Calculated properties

crystal & space group & case & functional & result & experimental value \\
\hline
LiNbO3-type NiPbO₃ & - & - & HSE06 & largest atomic moment 1.70 μB; magnetisation 0.00 T; lead of parallel spins over the best other order -35 meV per magnetic atom & - \\
NbIBr₃ & C2/m & - & HSE06 & theoretical band gap 1.82 eV & - \\
TcFe₂KS₄ & Cm & - & r2SCAN+rVV10 & spin polarisation of a current along its best direction 0.0 %; largest altermagnetic splitting 0.00 eV; mean altermagnetic splitting 0.000 eV & - \\
Ni₂Co₃Y & P6/mmm & double counting: fixed, kelvin: 600 & PBEsol+DMFT at 600 K with a fixed double counting, paramagnetic & paramagnet's gap by DMFT 0.0 eV; mass enhancement by DMFT 2.1; electronic heat capacity coefficient γ by DMFT, per formula unit 77.9 mJ/(mol K²); paramagnet's largest lasting local moment along one axis by DMFT 0.7 μB; largest instantaneous local moment along one axis by DMFT 1.59 μB & - \\
defect stannite In₂HgTe₄ & - & - & HSEsol & magnetic moment 0.00 μB per atom & - \\
K4BeP2 & R-3m & - & HSE06 & volume 32.2 Å³ per atom & volume = 32.36 Å³/atom (diffraction) \\
FeMnLaS₄ & P4/nbm & - & r2SCAN & formation energy -1.41 eV per atom & - \\
Na3Gd3Mg2S8 & C2 & - & PBE & volume 21.8 Å³ per atom & - \\
TlIrS2 & P63/mmc & - & r2SCAN+rVV10 & volume 20.1 Å³ per atom & - \\
L21 PbMnRh₂ & - & - & r2SCAN & volume 16.1 Å³ per atom & volume = 15.41 Å³/atom (diffraction) \\
OsPtAl2 & P4/mmm & - & r2SCAN & magnetic moment 0.00 μB per atom & - \\
ZnCoCe & Pnma & - & r2SCAN & volume 17.9 Å³ per atom & - \\
IrYSi & Pnma & - & r2SCAN & magnetic moment 0.00 μB per atom & - \\
Y2Fe2Ga2C & C2/m & - & r2SCAN & largest atomic moment 2.23 μB; magnetisation 0.00 T; size of the spin polarisation at Fermi level 0.0 %; lead of parallel spins over the best other order -126 meV per magnetic atom & - \\
WMoBr4Cl2 & C2/m & - & r2SCAN+U+rVV10 & magnetic moment 0.00 μB per atom & - \\
Mn₂CdO₃ & Imm2 & - & r2SCAN+U & density 5.26 g/cm³; energy above competing phases 45 meV/atom & - \\
Hg2Mo2O7 & P-1 & - & r2SCANh & theoretical least direct gap 3.21 eV; theoretical band gap with spin-orbit coupling 3.21 eV; density 7.03 g/cm³; energy above competing phases 17 meV/atom & - \\
WMnHgBr₇ & C2 & - & r2SCAN+U+rVV10 & magnetic moment 0.00 μB per atom & - \\
SiB₃N₄ & P3̄m1 & - & PBE & magnetic moment 0.00 μB per atom & - \\
MgNa₃SbTe & R3m & - & r2SCAN+rVV10 & formation energy -0.82 eV per atom & - \\
CoSbO4 & F222 & - & r2SCAN+U & volume 12.1 Å³ per atom & - \\
AgCeGe & P6₃mc & - & r2SCAN & density 7.67 g/cm³; energy above competing phases -61 meV/atom; cohesive energy 4.22 eV/atom & - \\
Os₃CoTa₄ & Im3̄m & - & r2SCAN & magnetic moment 0.00 μB per atom & - \\
Ni2TeO6 & P312 & - & PBE & magnetic moment 0.00 μB per atom & - \\